Calculated properties

When monoclinic Pt3NiSi4 in No. 11 is calculated with PBEsol, the volume per atom is 14.1 A^3/atom. We ran PBE on tetragonal IrCuAl4 in No. 97 and found that its volume per atom is 15.4 A^3/atom. When triclinic MoCrB8 in No. 2 is calculated with PBEsol, the volume per atom is 7.9 A^3/atom. When AlGaP2 in P-4m2 is calculated with CHGNet 0.3.0 (machine-learned potential), the volume per atom is 20.9 A^3/atom. When BiTeI in P3m1 is calculated with PET-MAD-S 1.6+D3(BJ) (machine-learned potential), the volume per atom is 37.9 A^3/atom. We ran MACE-MPA-0+D3(BJ) (machine-learned potential) on monoclinic InAlSe2 in No. 8 (remark: doubtful: it relaxed to a cell whose proportions differ from the given one's by over 8%) and found that its volume per atom is 25.1 A^3/atom. When tetragonal Fe3MnPtNi in No. 99 is calculated with MACE-MPA-0 (machine-learned potential), the volume per atom is 12.3 A^3/atom. We ran r²SCAN+D3(BJ)-ATM on tetragonal K2La2ZrSn3O12 in No. 107 and found that its volume per atom is 13.5 A^3/atom. We ran PBEsol on monoclinic W3Ge2Si4 in No. 12 and found that its volume per atom is 13.9 A^3/atom. Measurements on HfSiO4 (I41/amd) find a volume of 10.73 Å³/atom (diffraction). When tetragonal HfSiO4 in No. 109 is calculated with PBEsol, the volume per atom is 10.3 A^3/atom. We ran PBE+D3(BJ) on monoclinic As4P3Br3 in No. 8 and found that its volume per atom is 25.0 A^3/atom. When orthorhombic Be3ZnO4 in No. 38 is calculated with MACE-MPA-0+D3(BJ) (machine-learned potential), the volume per atom is 8.4 A^3/atom. When monoclinic SnPt2S2Se4 in No. 5 is calculated with PET-MAD-S 1.6+D3(BJ) (machine-learned potential), the volume per atom is 22.4 A^3/atom. We ran PBEsol on corundum-type Rh2O3 and found that its volume per atom is 10.6 A^3/atom. We ran MACE-MPA-0 (machine-learned potential) on hexagonal Sb2InP3 in No. 187 and found that its volume per atom is 27.6 A^3/atom. When SnSi3Ge4 in P-43m is calculated with GFN1-xTB (tight binding), the volume per atom is 24.1 A^3/atom. When CdMgZnO3 in Cm is calculated with RPBE, the volume per atom is 14.3 A^3/atom. Experimentally, PbSiO3 (P2/c) has a volume of 14.93 Å³/atom (diffraction). When PbSiO3 in Pm-3m is calculated with SevenNet-0 (machine-learned potential), the volume per atom is 10.5 A^3/atom. Experiment gives PdSe2 (Pbca) a volume of 21.20 Å³/atom (diffraction). When cubic PdSe2 in No. 205 is calculated with PBEsol, the volume per atom is 19.9 A^3/atom. When SnGeSi2O8 in P1 is calculated with rigid-ion Morse (force field), the volume per atom is 16.6 A^3/atom. We ran MACE-MPA-0 (machine-learned potential) on NbTaC2 in P4/mmm and found that its volume per atom is 11.3 A^3/atom. We ran LDA on orthorhombic SnGeSe2 in No. 26 and found that its volume per atom is 23.3 A^3/atom. When hexagonal Ga2TeSe in No. 187 is calculated with PBE+D3(BJ), the volume per atom is 27.2 A^3/atom. In the lab, TiN (Fm-3m) shows a volume of 9.49 Å³/atom (diffraction). We ran LDA on rocksalt TiN and found that its volume per atom is 9.1 A^3/atom. In experiments on Li (P63/mmc), the volume is 21.34 Å³/atom (78 K, diffraction). When hcp Li in No. 194 is calculated with SevenNet-l3i5 (machine-learned potential), the volume per atom is 20.1 A^3/atom. As measured, Cu2GeSe3 (Cc) has a volume of 21.48 Å³/atom (293 K, diffraction). When orthorhombic Cu2GeSe3 is calculated with PET-MAD-S 1.6 (machine-learned potential), the volume per atom is 21.6 A^3/atom. When monoclinic SnPtSe4 in No. 15 is calculated with PBE+D3(BJ), the volume per atom is 22.7 A^3/atom. When In4PAs3 in Pmm2 is calculated with PBEsol, the volume per atom is 27.5 A^3/atom. When Al3BN4 in Cm is calculated with PET-MAD-S 1.6+D3(BJ) (machine-learned potential), the volume per atom is 9.2 A^3/atom. When YIn2N3 in P-3m1 is calculated with PBE, the volume per atom is 13.6 A^3/atom. When monoclinic TiZr2SiO8 in No. 12 is calculated with MACE-MPA-0 (machine-learned potential), the volume per atom is 11.2 A^3/atom. We ran MACE-MPA-0 (machine-learned potential) on cubic La3Ga in No. 221 and found that its volume per atom is 30.0 A^3/atom.